Simulation summary

Within optB88-vdW, Nb2LiAgO6 (R3, No. 146) (on the lattice of NaLiNb2O6) (remark: doubtful) is found to have an electron effective mass m* of 1.30 m0.

Measurements on RuGe (P213) find a band gap of 0.15 eV (B20 cubic, ceramic, electrical resistivity). B20 RuGe was studied in DFT-LDA (remark: doubtful: the gap is so narrow that the bands may be crossed or inverted), where its calculated minimum direct energy gap equals 0.250 eV.

HfPtSe4 (P2/m) was studied in PBE+D3(BJ), where its formation energy equals -0.76 eV atom⁻¹.

LuLaSi2O7 (C2, No. 5) was studied in DFT (PBEsol), where its cell volume per atom equals 13.4 A^3/atom.